First-principles data

According to MS2, tetragonal Ti<sub>6</sub>Mo<sub>3</sub>WRh<sub>2</sub> (space group I4mm, no. 107) has an average DOS within approximately ±0.4 eV of the Fermi level of 1.008 states/eV per atom.
At the r²SCAN+SOC level, orthorhombic CaRhZn<sub>2</sub> (space group Cmcm, no. 63) shows a formation energy from the elements of -0.44 eV per atom.
According to r²SCAN+rVV10, a two-dimensional (2D) nanosheet of monoclinic SnPtSe<sub>4</sub> (space group C2/m, no. 12) (1 layer) has a VBM depth below vacuum of 5.77 eV.
According to DFT (PBEsol), tetragonal BeGeSb<sub>2</sub> (space group I-42d, no. 122) has a lowest zone-center optical phonon frequency (negative if imaginary) of 64.96 cm⁻¹.
At the r2SCAN meta-GGA level, the (11-20) surface of Zr2N2Te (space group P63/mmc) (3.7 Å film) shows a surface energy σ of 1.02 J m-2.
At the HSE06 hybrid DFT level, trigonal In<sub>2</sub>Al<sub>2</sub>PAs<sub>3</sub> (11-20) (space group P3m1, no. 156) (6.2 Å film) shows a VBM depth below vacuum of 5.79 eV.
At the DFT (PBEsol) level, Mg2CdO3 (space group Cc) shows an atomic volume of 13.1 A^3/atom.
According to r2SCAN meta-GGA, B substituting for C in PbCO2Cl (space group C2/m) (1 in 8) has a substitution energy of -0.68 eV.
According to HSE06 hybrid DFT, a neutral Cl vacancy defect (4-fold site) in tetragonal Tl<sub>3</sub>CoCl<sub>5</sub> (space group I4/mcm, no. 140) (36-atom cell) has a net spin magnetisation per cell of 11 Bohr magnetons.
According to DFT-LDA, a two-dimensional (2D) nanosheet of rhombohedral germanium selenide (GeSe) (space group R-3m, no. 166) (3 layers) (remark: doubtful) has a VBM depth below vacuum of 3.86 eV. As measured, GeSe (orthorhombic (GeS-type, Pnma)) has an ionisation energy of 5.47 eV (photoemission).
According to DFT (PBEsol), the (11-20) surface of Ni2CuIn2 (space group P3m1) (4.2 Å film) has a surface energy σ of 1.16 J m-2.
At the r2SCAN meta-GGA level, CdPd17Te12 (space group Amm2) shows a cell length a of 7.983 Å, a cell parameter along the b axis of 11.82 Å and a unit-cell edge length c of 12.83 Å.
At the HSEsol level, the (100) surface of Sr2Au2Al (space group Fdd2) (5.4 Å film) shows a calculated band gap of 0.00 eV.
At the r2SCAN meta-GGA level, a neutral Si vacancy defect in hexagonal YAuSi (space group P-6m2, no. 187) (36-atom cell, from the pure elements) shows a formation enthalpy of 1.95 eV.
At the DFT (PBEsol) level, tetragonal Sr<sub>2</sub>Ca<sub>2</sub>Bi<sub>2</sub>S (100) (space group I4/mmm, no. 139) (10.3 Å film) shows a CBM depth below vacuum of 2.59 eV.
According to r2SCAN meta-GGA, O-site Ge (next to 1 Mg and 2 Mo) in wolframite-type magnesium molybdate (1 in 16) has a net spin magnetisation per cell of 0.000 Bohr magnetons.
According to r2SCAN meta-GGA, monoclinic IrPTe (space group P2<sub>1</sub>/c, no. 14) has a m<sub>h</sub>* (harmonic average over directions) of 0.344 m_0.
According to DFT (PBEsol), monoclinic Tl<sub>2</sub>HfCl<sub>4</sub>I<sub>2</sub> (space group C2/m, no. 12) has a mean shortest distance from I to any other atom of 2.861 Å.
According to DFT (PBEsol), a neutral Cu vacancy defect (site 2 of 2) in orthorhombic La<sub>2</sub>Cu<sub>3</sub>Ge (space group Fmmm, no. 69) (36-atom cell, from the pure elements) has a formation enthalpy of 0.89 eV.
According to HSEsol, In substituting for Ag (6-fold site) in YAg5 (space group F-43m) (1 in 20) has an average DOS within approximately ±0.4 eV of the Fermi level of 0.397 states/eV per atom.
According to r2SCAN meta-GGA, trigonal SrCaZn<sub>2</sub>Si<sub>2</sub> (space group P-3m1, no. 164) has an atomic volume of 22.4 A^3/atom.
According to BEEF-vdW, Ta-site Mo in tetragonal Ta<sub>4</sub>AlSi (space group I422, no. 97) (1 in 16) has an average DOS within approximately ±0.4 eV of the Fermi level of 0.636 states/eV per atom.
At the TASK level, a neutral Ni vacancy defect (7-fold site) in hexagonal SrCaNi<sub>4</sub>Sn<sub>2</sub> (space group P-6m2, no. 187) (32-atom cell) shows an average DOS within approximately ±0.4 eV of the Fermi level of 0.579 states/eV per atom.
At the HISS level, double perovskite Sc<sub>2</sub>MnNiO<sub>6</sub> (010) (10.7 Å film) (remark: not the ground state) shows a VBM depth below vacuum of 7.52 eV.